Simulation summary

PBE+D3(BJ) gives SnNb2S6 (tin niobium sulfide) (P-3m1, No. 164) a volume of 20 Å³ per atom.

DFT (PBE) gives FeCuPdNi intermetallic (Pmm2, No. 25) a N(E) within ~0.4 eV of E_F of 0.910 states/eV per atom, a spin polarisation of the electronic states near the Fermi level of -63.86 % and a largest local magnetic moment (spin contribution) of 3.198 μ_B.

PET-OMAD-S (machine-learned potential) gives CoNiCuAl3 intermetallic (Cmcm, No. 63) (9 GPa) a volume of 12 Å³ per atom.

PET-OMat-S (machine-learned potential) predicts that WMo6C7 (Cm) has a minimum optical phonon frequency ω_min at the Γ point (imaginary modes negative) of 110.7 cm^-1.

SevenNet-0 (machine-learned potential) gives ScCu2InO4 (scandium copper indium oxide) (P2/m, No. 10) (uniaxial strain ∥ [100]: -4.5%) a volume of 13 Å³ per atom.

GFN1-xTB (tight binding) predicts that a freestanding sheet of Ti3Se5S (in-plane ε_xx = ε_yy = +1.5%) has a ΔE vs. the undeformed cell of 2.052 meV/atom and a mean in-plane stress (σ_xx + σ_yy)/2 (negative in compression) of 0.621 N/m.

PBE+U gives Gd5Zn2Sn intermetallic (I4/mcm, No. 140) a volume of 27 Å³ per atom.

DFT (r2SCAN) gives LuAg2GaO4 (P-1) (P-1 order) a conduction-band effective mass of 0.41 m₀.

optB88-vdW predicts that SnC (tin monocarbide) (R3m, No. 160) has a volume of 18 Å³ per atom.

DFT (PBE) gives La2NiZnS6 (R-3) (+1% biaxial strain in the (0001) plane) an ε_zz (z normal to the (0001) plane) of -1.208 %.

vdW-DF-C09 predicts that fluorite CdF2 (Fm-3m) (-1.5% uniaxial strain along [110]) has a ΔE vs. the undeformed cell of 0.472 meV/atom and a longitudinal stress in uniaxial tension (+) or compression (−) of -0.916 GPa.

GW (G₀W₀@PBE) predicts that Al4TeSeS2 (P3m1) has a calculated minimum direct energy gap of 2.133 eV.

Experimentally, Th2Ge (I4/mcm) has a = 7.412, c = 6.08 Å (x-ray diffraction). DFT (r2SCAN) gives Th2Ge (thorium germanide) (I4/mcm, No. 140) a cell parameter a of 7.429 Å, a lattice constant c of 6.084 Å, a density of 10.62 g/cm^3 and an average nearest-neighbor distance of 3.126 Å.

DFT (PBEsol) predicts that Ta3WVC5 (tantalum tungsten vanadium carbide) (Imm2, No. 44) (biaxially strained by +1% in the (001) plane) has a cell parameter a of 3.120 Å, a cell length b of 4.416 Å, a lattice constant c of 15.36 Å, a density of 13.14 g/cm^3, an average nearest-neighbor distance of 2.177 Å and a shortest C nearest-neighbour distance of 2.148 Å.

PBE0@PBE gives SnSi3C4 (P-43m, No. 215) (uniaxial strain ∥ [111]: +0.5%) a calculated minimum direct energy gap of 3.133 eV.

DFT (LDA) gives Ni2Ti2GeSi (P2_1/m, No. 11) (biaxially strained by -1% in the (010) plane) (remark: doubtful: the average over energy may be far from the value at the Fermi level itself, and can even change the other way) a N(E) within ~0.4 eV of E_F of 0.509 states/eV per atom.

LDA+U predicts that Pb2ZrTiO6 (lead zirconate titanate 50/50) (P4/mbm, No. 127) has a hole effective mass m_h* harmonically averaged over directions of 0.593 m₀.

DFT (LDA) gives a sheet of SnSeTe a workfunction of 5.5 eV.

PET-OMat-S (machine-learned potential) gives β-copper(I) gallium oxide (biaxially strained by -1.5% in the (100) plane) a ΔE vs. the undeformed cell of 2.861 meV/atom and a half-trace of the in-plane stress tensor (compression negative) of -2.492 GPa.

HSE06@PBE predicts that Zn2SSe (P-4m2, No. 115) (biaxially strained by -0.8% in the (001) plane) has a calculated minimum direct energy gap of 2.736 eV.

DFT (r2SCAN) predicts that GeC3O8 (C2, No. 5) (biaxially strained by +1.5% in the (001) plane) has a volume of 9 Å³ per atom.

MACE-MPA-0 (machine-learned potential) predicts that Zr2SiPb (Pmn2_1, No. 31) (uniaxial strain ∥ [010]: -3%) has a volume of 21 Å³ per atom.

PBE+D3(BJ) predicts that MgSn2ZnO4 (P4/nmm) has a density of 5.527 g/cm^3, an average nearest-neighbor distance of 2.068 Å, a cell parameter a of 3.879 Å, a lattice constant c of 15.62 Å and a mean Mg-site bond distance (CN = 4) of 1.999 Å.

DFT (PBEsol) gives PbCNi3 (Pm-3m) a N(E) within ~0.2 eV of E_F of 0.680 states/eV per atom.

rev-vdW-DF2 predicts that Sn2Ge2SSe3 (Pm, No. 6) (+3.6% shear, axes [010] and [001]) (remark: doubtful) has a conduction-band effective mass of 0.22 m₀.

DFT (LDA) gives lithium niobate-type zinc metagermanate a conduction-band effective mass of 0.24 m₀.

DFT (PBE) predicts that PdPtSbI (P3m1) (remark: doubtful: it relaxed to a cell whose proportions differ from the given one's by over 8%) has an enthalpy of formation of -0.2 eV/atom.

DFT (PBEsol) gives La2ScTaO7 (lanthanum scandium tantalum oxide) (Cmmm, No. 65) (constrained to the La2LuTaO7 lattice) (remark: doubtful) a hole effective mass m_h* harmonically averaged over directions of 1.331 m₀.

GLLB-SC predicts that B4N3P (R-3m, No. 166) (+1.5% shear, axes [1-100] and [11-20]) has a calculated minimum direct energy gap of 4.683 eV.

PET-OMat-S (machine-learned potential) gives MgCdSe2 (magnesium cadmium selenide) (P3m1, No. 156) (P3m1-type order, 12% pairs of dissimilar atoms) a volume of 28 Å³ per atom.

As measured, AuI (P42/ncm) has a volume of 32.48 Å³/atom (diffraction). rev-vdW-DF2 predicts that AuI (gold monoiodide) (P4_2/ncm, No. 138) has a volume of 32 Å³ per atom.

PET-OMat-S (machine-learned potential) predicts that NbAlAs2I2 (P2/m, No. 10) (remark: doubtful: it includes the strain energy of another functional's geometry) has an enthalpy of formation of -0.2 eV/atom.